Simulation summary

DFT (LDA) run on ferroelectric NbLiO3 (R3c, #161), under biaxial strain of +3% in the (0001) plane (remark: without LO-TO splitting) finished: highest optical phonon frequency at Γ = 880 cm⁻¹ [measured: unstrained NbLiO3 (R-3): highest zone-centre phonon = 738 cm⁻¹ (powder, Raman scattering)]
DFT-r2SCAN run on Ge5Si2C3 (Cm, #8), at 12 GPa finished: N(E) within ~0.2 eV of EF = 0.210 states/eV per atom
PBE+U run on tausonite (TiSrO3), +2.4% (001) biaxial strain, out-of-plane dimension fixed finished: calculated lowest direct bandgap = 2.489 eV [measured: unstrained TiSrO3 (cubic perovskite, Pm-3m): smallest direct gap = 3.75 eV (Γ-Γ)]
DFT-PBEsol run on Bi2RuAlO6 (Fm-3m), at 6 GPa (remark: doubtful) finished: magnetic moment = 0.05 μB per atom